- GaAlN2 (P3m1), uniaxial strain ∥ [1-100]: +2%: GLLB-SC theoretical smallest direct gap 4.013 eV
- Ba2PbSnO6 (Fm-3m): HSE theoretical band gap 0.4 eV
- W2IrPt (Pmm2): MACE-MPA-0 (machine-learned potential) bulk modulus 349 GPa
- Al2AsPO8 (P222), -2.4% biaxial strain parallel to (100): SevenNet-0+D3(BJ) (machine-learned potential) mean atomic volume 14 Å³/atom
- NbWMo2 (P2/m), +1% biaxial strain in the (001) plane: GGA-PBE longest Nb–neighbour distance in the first coordination sphere 2.799 Å, (001) out-of-plane strain -0.930 %
- SrCaTi2O6 (I-42m), -3% biaxial strain parallel to (001): rigid-ion Morse (force field) total energy per atom referenced to zero strain 17.96 meV atom⁻¹, average in-plane stress (σ_xx + σ_yy)/2 (tensile > 0) -8.504 GPa
- SnSi4C5 (I-4m2), under an applied pressure of 5 GPa: GGA-PBEsol (V − V_0)/V_0 -2.335 %
- TiWO5 (Pm), +2% biaxial strain parallel to (001): r²SCAN longest Ti–neighbour distance in the first coordination sphere 2.175 Å, (001) out-of-plane strain -1.188 %
- Na3AsS4 (sodium thioarsenate) (I-43m): MACE-MPA-0+D3(BJ) (machine-learned potential) bulk modulus 31 GPa
- HfTiO6, 2D form: MACE-MPA-0 (machine-learned potential) ΔE_f -2.3 eV atom⁻¹
- Gd2CuO4 (gadolinium cuprate) (I4/mmm): MACE-MPA-0 (machine-learned potential) mean atomic volume 13 Å³/atom; vs observed: volume 12.75 Å³/atom (diffraction)
- FeNiC2O6 (R-3): GGA-PBE (remark: not the ground state) ΔE_f -1.2 eV atom⁻¹